Calculated properties

1. Ba4PbO5 (I4), biaxial ε∥ = +3%, (001) plane: r2SCAN lowest optical-branch frequency at the BZ center (negative for an imaginary mode) -100.5 cm-1, one-third of the trace of the high-frequency dielectric tensor 4.469, long-wavelength index of refraction (isotropic average) 2.114, birefringence (ne − no) -0.033
2. Mn2VO4 (C2/m): HISS (remark: not the ground state) magnetic moment 1.57 μ_B/atom
3. ordered RbNa0.5Li0.5S (P-4m2): PBEsol a-axis length 4.536 Å, c 7.349 Å, mass density 2.910 g/cc, mean nearest-neighbor separation 2.914 Å
4. ordered CeCoSi2.5Ge0.5 (Amm2): PBEsol longitudinal sound velocity vl (polycrystalline) 6.008 km s⁻¹, polycrystalline transverse sound velocity 3.412 km s⁻¹, Debye temperature ΘD from the average sound velocity 449.2 K
5. Ga2B4As3Sb3 (P3m1), biaxial ε∥ = +1%, (0001) plane: r2SCAN a-axis length 3.791 Å, c 18.50 Å, mass density 5.572 g/cc, mean nearest-neighbor separation 2.236 Å, shortest B–X distance (X in the first shell) 2.069 Å, longest B bond length in the first coordination shell 2.313 Å
6. 3R-silver gallium oxide: PET-OMAD-S (machine-learned potential) bulk modulus K 148 GPa; vs experiment: bulk modulus = 172 GPa (delafossite, powder, high-pressure X-ray diffraction)
7. ordered Mg0.25Cd0.25Zn0.5 (I-4m2): PET-OMat-S (machine-learned potential) C11 52.36 GPa, C12 55.61 GPa, C13 35.82 GPa, C33 62.58 GPa, C44 4.25 GPa
8. tantalum pentoxide (Pmmn): r2SCAN calculated direct gap Eg,dir 3.404 eV; vs experiment: Ta2O5 (Amm2): band gap = 4.0 eV (powder, diffuse reflectance)